Calculated properties

compound  symmetry  system  theory  result  experiment
C₈H₈O₂Te₂  P-1, triclinic  +1% equibiaxial strain in (001)  HSE06+D3  lattice constant a 4.129 Å; b lattice parameter 5.987 Å; lattice constant c 10.44 Å; D_calc 2.582 g/cm^3; ⟨dNN⟩ 1.240 Å; minimum first-shell distance around Te 2.066 Å  -
AlFeCu₂O₄  P-3m1, trigonal  -  DFT (r2SCAN)  lattice constant a 2.866 Å; lattice constant c 11.41 Å; D_calc 5.603 g/cm^3; ⟨dNN⟩ 1.867 Å  -
WNb₆  R-3, rhombohedral  -  DFT (r2SCAN)  lattice constant a 12.29 Å; lattice constant c 2.828 Å; D_calc 9.983 g/cm^3; ⟨dNN⟩ 2.813 Å  -
C₂H₉N₁₁O₈  C2/c, monoclinic  at 1.5 GPa  r2SCAN+D3(BJ)  lattice constant a 11.38 Å; b lattice parameter 8.053 Å; D_calc 2.052 g/cm^3; ⟨dNN⟩ 1.142 Å; minimum first-shell distance around C 1.310 Å; first-shell C bond distance (max.) 1.368 Å  C2H9N11O8 (C2/c): a = 11.892, b = 8.131, c = 13.038 Å (295 K, X-ray diffraction, on the paper's own axes)
Cd3Zn5S4Se4  P3m1  at 2 GPa  hybrid DFT (HSE06)  lattice constant a 3.994 Å; lattice constant c 26.48 Å; D_calc 5.032 g/cm^3; ⟨dNN⟩ 2.422 Å; minimum first-shell distance around Zn 2.318 Å; first-shell Zn bond distance (max.) 2.447 Å  -
Al₄Ga₃Ba₂Ge  P-4m2, tetragonal  +1.5% equibiaxial strain in (001)  DFT (r2SCAN)  lattice constant a 4.666 Å; lattice constant c 10.66 Å; D_calc 4.751 g/cm^3; ⟨dNN⟩ 2.835 Å; minimum first-shell distance around Ga 2.635 Å; first-shell Ga bond distance (max.) 2.714 Å  -
GaZnScO₄  R3m, rhombohedral  -1.2% equibiaxial strain in (0001)  DFT (r2SCAN)  lattice constant a 3.242 Å; lattice constant c 25.84 Å; D_calc 5.169 g/cm^3; ⟨dNN⟩ 1.963 Å; minimum first-shell distance around Sc 2.128 Å; first-shell Sc bond distance (max.) 2.139 Å  -
Al₆Ni₅Pt  Cmmm, orthorhombic  -  DFT (r2SCAN)  lattice constant a 4.104 Å; b lattice parameter 12.32 Å; lattice constant c 5.797 Å; D_calc 7.373 g/cm^3; ⟨dNN⟩ 2.475 Å  -